DFT results

OFR2 run on tetragonal Ru2Co2Cu4Al7Cd (I4mm, No. 107), short dopant–dopant distance finished: D(E) averaged from about 0.4 eV below to about 0.4 eV above EF = 0.330 states/eV per atom
DFT (PBEsol) run on triclinic In2AlGa3As4Sb2 (P1, No. 1) (remark: doubtful: it relaxed to a cell whose proportions differ from the given one's by over 8%) finished: volume per atom = 26 Å³/atom
DFT (PBEsol) run on tetragonal ordered InAs0.8Sb0.2 (I-4, No. 82) finished: volume per atom = 29 Å³/atom
MGGAC run on orthorhombic URh2B2C (Fmmm, No. 69) finished: D(E) averaged from about 0.4 eV below to about 0.4 eV above EF = 0.392 states/eV per atom, spin polarization near the Fermi level = 43.44 %, largest on-site spin moment = 2.376 μB
DFT (PBEsol) run on orthorhombic TiMo3 (Cmmm, No. 65), (010) facet, 9.0 Å thick layer finished: surface energy = 2.8 J/m2
DFT (PBEsol) run on rhombohedral FePt2Ni2 (R3m, No. 160), (11-20) facet, 5.3 Å thick layer finished: D(E) averaged from about 0.2 eV below to about 0.2 eV above EF = 1.422 states/eV per atom, spin polarization near the Fermi level = -69.71 %, largest on-site spin moment = 3.028 μB
hybrid DFT (HSE06) run on tetragonal Ir (iridium) (I4/mmm, No. 139) finished: D(E) averaged from about 0.4 eV below to about 0.4 eV above EF = 0.724 states/eV per atom
DFT (LDA) run on tetragonal TaMoN (P4/nmm, No. 129), Nb on the Ta site (Nb_Ta), 1 out of 8 finished: D(E) averaged from about 0.4 eV below to about 0.4 eV above EF = 0.289 states/eV per atom
DFT (r2SCAN) run on tetragonal In2GaPSb2 (I-4m2, No. 119), (100) facet, 8.7 Å thick layer finished: electron affinity = 3.9 eV
PET-OMat-S (machine-learned potential) run on tetragonal Co2PtNi (I4/mmm, No. 139) finished: volume per atom = 12 Å³/atom
DFT (r2SCAN) run on NbO-type molybdenum mononitride finished: volume per atom = 11 Å³/atom; vs experiment: MoN (P63mc): volume 10.01 Å³/atom (diffraction)
WC run on orthorhombic Mn3AlB4 (Pmmm, No. 47), neutral Al vacancy defect (Vac_Al), periodic cell with 32 atoms finished: D(E) averaged from about 0.4 eV below to about 0.4 eV above EF = 0.529 states/eV per atom, spin polarization near the Fermi level = 14.57 %, net magnetic moment of the simulation cell (spin only) = 7.746 μB, largest on-site spin moment = 1.488 μB
hybrid DFT (HSE06) run on tetragonal Na2CdGeO4 (I-4, No. 82), (100) facet, 12.8 Å thick layer finished: computed band-gap energy = 3.1 eV
optB86b-vdW run on monoclinic PdSeO3 (palladium(II) selenite) (C2/m, No. 12), nanosheet, 1 ML finished: computed band-gap energy = 0.2 eV; vs experiment: PdSeO3 (P21/m): optical gap 2.71 eV (nanostructure, 2 layers, UV-vis absorption)
DFT (PBEsol) run on BaAg2SiSe2Te2 (C2) finished: formation energy per atom = -0.6 eV/atom
DFT (LDA) run on tetragonal NbW4Mo5 (P4/mmm, No. 123), (101) facet, 9.3 Å thick layer (remark: doubtful: it includes the strain energy of another functional's geometry) finished: surface energy = 3.8 J/m2